ZrPd2O6 (P-31m, no. 162), -0.5% uniaxial strain along [1-100] | ωB97X | calculated min. direct gap 7.799 eV
YCuOS (R-3m, no. 166) | DFT (PBEsol) | bulk modulus B_0 125 GPa
Sr2OPo (P4/nmm) | mBEEF | formation energy -2.28 eV/atom
Ni5SiAs (P4/mmm, no. 123), -1% uniaxial strain along [001] | HSE03 | average volume per atom 11.5 Å³/atom
CaWO4 (I4_1/a, no. 88) | r2SCAN meta-GGA (remark: without LO-TO splitting) | top zone-centre optical mode 925 cm-1 [measured: highest zone-centre phonon = 910 cm⁻¹ (spontaneous Raman)]
ZrVW4 (F-43m, no. 216) | PET-OMAD-S (machine-learned potential) | lowest zone-centre optic mode frequency (negative when imaginary) 130.2 cm-1
TaNb3W2C3 (P3m1, no. 156) | PET-MAD-S 1.6 (machine-learned potential) | isotropic shear modulus μ (Hill approximation) 97.75 GPa | polycrystalline Young's modulus (Hill) 260.0 GPa | elastic tensor component C11 417.2 GPa | elastic tensor component C12 161.6 GPa | elastic tensor component C13 176.6 GPa | elastic tensor component C33 426.1 GPa
ordered Sn0.5Si0.25Ge0.25 (Imm2, no. 44) | DFT-LDA | average volume per atom 26.5 Å³/atom